Computed values

GGA-PBEsol gives a v$_{Cs}$ (q = 0) center (next to 2 Br, 4 Cl, 4 Cs, 2 I and 2 Rb) in orthorhombic Cs$_3$Rb$_3$Cl$_3$IBr$_2$ [Cmm2] (36-atom cell, chemical potentials of the pure elements) a defect formation enthalpy ΔH$_f$ of 3.98 eV.
PBE+D3(BJ) gives a P$_{Te}$ center (site 1 of 3) in monoclinic ordered Sb$_2$Se$_{1.5}$Te$_{1.5}$ [Pm] (substitution level 1/12) (remark: doubtful) a substitution energy E$_{sub}$ of 0.80 eV.
GGA-PBE predicts that monoclinic In$_4$AsPSb$_2$ [Pm] has a frequency of the highest optical mode at Γ in the computed cell of 281.7 cm-1 and an enthalpy of mixing ΔH$_{mix}$ from the Pmn21 end members In$_2$AsSb and In$_2$PSb of 1.317 meV per atom.
AM05 gives Ge (110) (d$_{slab}$ = 10.2 Å, hydrogen termination) an ionization energy of 4.26 eV.
r²SCAN predicts that tetragonal TlGaSe$_2$ (100) [I4/mcm] (15.6 Å slab) (remark: doubtful: it includes the strain energy of another functional's geometry) has a γ$_{surf}$ of 0.18 J/m^2.
r²SCAN predicts that orthorhombic Ga$_2$AlAs$_3$ [Imm2] has a volume of 22.8 Å3/atom.
PET-OMat-S (machine-learned potential) gives Ge substituting for Si in LaCu2Si2 [I4/mmm] (1 in 10) a substitution energy E$_{sub}$ of 0.06 eV.
GGA-PBE gives a two-dimensional crystal of rhombohedral CaNiPI [R3m] (2 ML) a total magnetic moment per atom of 0.10 μB/atom.
GGA-PBEsol gives a N$_{C}$ center in diamond (C) (substitution level 1/54) (remark: doubtful: it includes the strain energy of another functional's geometry) a substitution energy E$_{sub}$ of 4.07 eV.
SevenNet-0 (machine-learned potential) gives orthorhombic TiNbSi$_4$ [F222] a volume of 14.6 Å3/atom.
HSE predicts that hexagonal ordered Hg$_{0.5}$Zn$_{0.5}$S (10$\bar{1}$0) [P6$_3$mc] (6.8 Å slab) has an ionization energy of 6.10 eV.
r2SCAN+rVV10 gives a two-dimensional crystal of alpha-Bi$_2$Te$_3$ (2 ML) an average electron effective mass of 0.10 m₀.
HSE06@PBE gives Rb2PtCl4 [P4/mmm] a theoretical energy band gap of 3.52 eV.
GGA-PBEsol gives a Te$_{S}$ center in hexagonal CdS (substitution level 1/24) an a of 4.142 Å, a lattice constant c of 6.743 Å, a mean distance between the dopant and its 4 nearest neighbours of 2.755 Å and a lattice volume change on a per-atom basis of 1.365 %.
LDA predicts that a sheet of SnGeSeTe [P21/m] (2 layers) has an E$_{vac}$ − E$_{CBM}$ of 4.26 eV.
PBE+D3(BJ) gives a two-dimensional crystal of 3R-NbS$_2$ (2 ML) an energy of cleavage of 0.58 J/m^2.
GGA-PBEsol predicts that orthorhombic CoNiGeSi (010) [Pmn2$_1$] (15.8 Å slab) has a γ$_{surf}$ of 2.39 J/m^2.
SevenNet-0 (machine-learned potential) gives V2SeS [Pmmn] a formation enthalpy of -0.74 eV per atom.
GGA-PBEsol predicts that a H$_{O}$ center (site 1 of 2) in hexagonal GeHfO$_4$ [P6$_3$mc] (substitution level 1/24) has an a of 5.999 Å, a lattice constant c of 9.800 Å, a mean distance between the dopant and its 2 nearest neighbours of 1.942 Å and a lattice volume change on a per-atom basis of 0.670 %.
GGA-PBEsol predicts that scheelite-type NaReO$_4$ (001) (5.8 Å slab) has an E$_{vac}$ − E$_{CBM}$ of 4.33 eV.
GGA-PBEsol predicts that a (110) film of NaI (about 11 Å thick, with Rb for the outermost Na) has a theoretical energy band gap of 3.23 eV.
HSE06@PBE gives a C$_{N}$ center in tetragonal GeSi$_2$N$_4$ [I$\bar{4}$2d] (substitution level 1/16) a theoretical energy gap between occupied and unoccupied states of 2.255 eV, a total spin magnetic moment of the cell of 1 μ_B and a maximum local spin moment of 0.227 μ_B.
PET-OMat-S (machine-learned potential) gives orthorhombic ZrPtGe$_2$ [Pmn2$_1$] a formation enthalpy of -0.57 eV per atom.
LDA predicts that a two-dimensional crystal of trigonal Ge$_2$Sc$_2$S$_5$ [P$\bar{3}$m1] (1 ML) has a theoretical energy band gap of 0.96 eV.
GGA-PBE predicts that a two-dimensional crystal of Ga$_6$TeS$_2$Se$_3$ has a mean in-plane stiffness (2D Young's modulus) of 66.46 N/m.
GGA-PBEsol gives a Pb$_{Li}$ center in rhombohedral LiCl [R$\bar{3}$m] (doped at 1 in 16, biaxially strained by +1% in the (111) plane) a substitution energy E$_{sub}$ of 5.18 eV.
PW91 gives a sheet of 2H-WS2 [P63/mmc] (3 layers) an ionization energy of 5.28 eV. When WS2 (R3m) is measured, the ionisation energy is 5.74 eV (film, 1 layer).
Stillinger-Weber (force field) predicts that wurtzite ZnS (11$\bar{2}$0) [P6$_3$mc] (7.7 Å slab) has a γ$_{surf}$ of 1.19 J/m^2.
GGA-PBEsol predicts that a Sn$_{Bi}$ center (4-fold site) in a sheet of Bi$_2$OS$_2$ (substitution level 1/8) (remark: doubtful) has a total spin magnetic moment of the cell of 0.124 μ_B and a maximum local spin moment of 0.039 μ_B.
PET-OMat-S (machine-learned potential) predicts that orthorhombic Ag$_3$Sn (100) (4.8 Å slab) has a γ$_{surf}$ of 0.54 J/m^2.
GGA-PBE gives orthorhombic MgSeO$_4$ [Cmcm] an a of 5.500 Å, a unit-cell parameter b of 8.342 Å, a lattice constant c of 6.674 Å, a crystal density of 3.628 g/cc, a mean nearest-neighbour distance of 1.729 Å and an average distance from Mg to its 6 nearest neighbors of 2.135 Å.
GGA-PBEsol gives tetragonal ordered Hf$_{0.5}$Zr$_{0.5}$Al$_3$ (100) [I4mm] (6.0 Å slab) an average DOS within approximately ±0.2 eV of the Fermi level of 0.677 states/eV per atom.